Computed values

- LiAlF₄, (110) thin film, around 9 angstroms thick, outermost fluorine swapped out for bromine: DFT-PBEsol mean distance to the nearest neighbour 1.790 Å, height between the outermost atoms 9.918 Å, distance from a replaced site to the nearest atom of the rest of the film 2.267 Å
- monoclinic AlNbO₄(100) (space group C2/m), 5.8 Å thick film: DFT-PBEsol electron affinity 3.90 eV
- MoSTe (space group P3m1): DFT (LDA) density of states within about 0.4 eV of the Fermi level 0.120 states/eV per atom
- BaSnF₄, V_Ba⁰ in a sheet, 24-atom supercell, elemental reference states: MACE-MPA-0 (machine-learned potential) formation energy 9.01 eV
- CoAgSi₂ (space group Pmc2₁): DFT-PBEsol formation energy -0.20 eV/atom
- ordered Si₀.₂₅Ge₀.₇₅S₂ (space group C2), V_S⁰ (site 2 of 4), supercell of 24 atoms: DFT-PBE computed widest gap near the Fermi level 1.497 eV, computed gap between filled and empty levels 1.497 eV
- BaS₂ (space group C2/c), As_S, dopant: As, 6.25%: HSE06@PBE computed gap between filled and empty levels 0.854 eV, largest spin moment on one atom 0.227 μB
- Ga₆TeSe₂S₃, two-dimensional structure: DFT-r2SCAN (remark: doubtful) ionization potential 6.34 eV
- Ga3AlP4 (space group Amm2): GFN1-xTB (tight binding) volume 22.2 Å³/atom
- BaPbSSe (space group R3m), (11-20) surface, 9.0 Å film: WC electron affinity 1.86 eV
- alpha-quartz SiO₂(0001) (space group P3₂21), 9.1 Å thick film: HSE06@PBE electron affinity 4.11 eV [experiment: SiO2 (amorphous): electron affinity = 0.9 eV (300 K, approximate)]
- ordered Ta₁.₅Nb₀.₅O₅ (space group Cm): DFT (LDA) energy of mixing from Ta2O5 and Nb2O5 in the Cmmm structure -0.495 meV/atom
- Sr (space group Fm-3m), Ba substituting for Sr, 1 in 27: PET-OMat-S+D3(BJ) (machine-learned potential) substitution energy 0.02 eV
- HfSnS₂Se₂ (space group Pm): PBE+D3(BJ) lattice constant a 5.985 Å, lattice constant b 3.667 Å, lattice constant c 6.542 Å, density 6.006 g/cm³, mean distance to the nearest neighbour 2.579 Å, β of the conventional cell 90.89 °
- Ge2Si (space group P3m1), Ga substituting for Si (site 1 of 2), under +4.5% of biaxial strain in the (0001) plane ({111} on the underlying cubic axes), 1 in 8: rSCAN (remark: doubtful: it includes the strain energy of another functional's geometry) substitution energy 0.10 eV
- Bh CoPt (space group P-6m2): MACE-MPA-0 (machine-learned potential) volume 13.7 Å³/atom [experiment: CoPt (P4/mmm): volume = 13.34 Å³/atom (diffraction)]
- MgS (space group P6₃mc), V_Mg⁰ (site 1 of 2), 32-atom host supercell, S-rich regime: PET-OMat-S (machine-learned potential) formation energy 2.78 eV
- PtCoO₂ (space group R-3m), Cu_Co, dopant: Cu, 25%: DFT-PBEsol lattice constant a 2.824 Å, lattice constant c 17.84 Å, mean distance from the doped site to its 6 nearest neighbours 1.970 Å, change in volume per atom 1.852 %
- LiAlSi (space group P4/nmm): DFT-r2SCAN lattice constant a 3.999 Å, lattice constant c 6.668 Å
- Cs₂Se₃(100) (space group Cmc2₁), 4.1 Å thick film: DFT-PBE ionization potential 4.46 eV
- α-LaS₂, P_S (next to 5 La), 1/16 substitution: WC (remark: doubtful: it includes the strain energy of another functional's geometry) substitution energy 2.99 eV
- FeB-type TiSi (space group Pnma), (001) surface, 10.0 Å film: DFT-PBEsol work function 4.13 eV
- Ga₂AlN₃ (space group P3m1), Ti_Ga (site 3 of 4), 1/16 substitution: DFT (LDA) (remark: doubtful: the moment doesn't fit the electron count, so bands are partly filled on this k-mesh) net spin moment of the cell 0.875 μB, largest spin moment on one atom 0.472 μB
- ordered GaTe₀.₅Se₀.₅ (space group P3m1), two-dimensional structure, 2-layer stack: PBEsol+D3(BJ) (remark: doubtful) ionization potential 5.34 eV